In2GaAlN4 [P3m1] was studied in LDA (remark: doubtful: it includes the strain energy of another functional's geometry), where its energy of formation equals -0.60 eV per atom.
AgCuO<sub>2</sub> [No. 12] was studied in LDA (remark: doubtful: it includes the strain energy of another functional's geometry), where its energy relative to the Pmmm structure equals 16.03 meV/atom.
Na<sub>2</sub>AgPO<sub>4</sub> [No. 121] was studied in GGA-PBEsol, where its energy of formation equals -1.82 eV per atom.
orthorhombic perovskite potassium niobium oxide was studied in GGA-PBEsol (remark: doubtful), where its mean distance to the nearest neighbour equals 2.075 Å.
aluminium (+2.25% shear, axes [001] and [110]) was studied in r²SCAN, where its mean distance to the nearest neighbour equals 2.802 Å, its shortest distance from Al to its first shell of neighbours equals 2.802 Å and its longest distance from Al to its first shell of neighbours equals 2.847 Å.
Within GGA-PBEsol, W6B3C [Amm2] is found to have an energy of formation of -0.11 eV per atom.
silver aluminum diselenide [No. 115] was studied in SG4, where its energy of formation equals -0.49 eV per atom.
Within GGA-PBEsol, FrKCl<sub>2</sub> [No. 166] is found to have a bulk modulus of 16 GPa.
palladium(IV) oxide [No. 164] (lattice fixed to that of NiO<sub>2</sub>) was studied in LDA, where its calculated smallest direct gap equals 1.095 eV.
sodium hexafluoroniobate(V) [No. 225] (lattice fixed to that of InNbF<sub>6</sub>) was studied in GGA-PBEsol, where its calculated band gap equals 5.63 eV.
rock-salt titanium monocarbide was studied in HSE03, where its volume equals 10.0 Å³ per atom. Experiment gives it a volume of 10.13 Å³/atom (diffraction).
PdNi<sub>2</sub>Ge<sub>4</sub> [No. 166] ((0001)-plane biaxial strain: +1.5%) was studied in GGA-PBEsol (remark: without LO-TO splitting), where its top optical phonon equals 269 cm⁻¹.
NaAg<sub>2</sub>YCl<sub>6</sub> [No. 148] was studied in HSE, where its volume equals 26.9 Å³ per atom.
Within mBEEF, Zn<sub>2</sub>GeSiAs<sub>4</sub> [No. 82] is found to have an energy of formation of -0.24 eV per atom.
Within MACE-MPA-0 (machine-learned potential), Pb<sub>6</sub>CdSe<sub>7</sub> [No. 139] (biaxially strained by +1% in the (110) plane, cell otherwise fixed) is found to have an energy relative to the unstrained cell of 1.857 meV/atom and a mean in-plane stress, positive in tension of 0.970 GPa.
Within GGA-PBEsol, Gd<sub>2</sub>Ni<sub>2</sub>Si<sub>5</sub>Ge [No. 38] is found to have a volume of 15.9 Å³ per atom.
Within DD-RSH-CAM, anatase titania (uniaxial strain ε = +0.8% along [001]) is found to have a calculated smallest direct gap of 5.056 eV. In the lab, unstrained TiO2 (anatase, I41/amd) shows a smallest direct gap of 3.5 eV.
Within MS-PBEl, Ta3PtN [Pmmm] (on the lattice of V3PtN) is found to have a density of states within about 0.2 eV of the Fermi level of 0.581 states/eV per atom.
Within PET-OMAD-S (machine-learned potential), HfSiC2 [Cm] is found to have a volume of 12.7 Å³ per atom.
Within rSCAN, Mg<sub>3</sub>CdO<sub>4</sub> [No. 25] (remark: doubtful: it includes the strain energy of another functional's geometry) is found to have an energy of formation of -2.47 eV per atom.
Within HSE, Cd<sub>3</sub>Zn<sub>3</sub>SeTe<sub>5</sub> [No. 156] (at p = 2 GPa) is found to have a lattice constant a of 4.362 Å, a lattice constant c of 21.74 Å, a density of 5.797 g/cm³, a mean distance to the nearest neighbour of 2.652 Å, a shortest distance from Se to its first shell of neighbours of 2.451 Å and a longest distance from Se to its first shell of neighbours of 2.598 Å.
Within SevenNet-0 (machine-learned potential), EuRhSi [P4/nmm] is found to have a volume of 21.0 Å³ per atom.
Within rev-vdW-DF2, BaTiNb2O8 [P-3m1] (-1.5% uniaxial strain along [11-20]) is found to have an energy relative to the unstrained cell of 0.909 meV/atom and a uniaxial stress, positive in tension of -1.125 GPa.
Within HSE, CoIn<sub>2</sub>Cu [No. 123] (remark: not the ground state; doubtful: it relaxed to a cell whose proportions differ from the given one's by over 8%) is found to have a net moment of 0.47 μB per atom.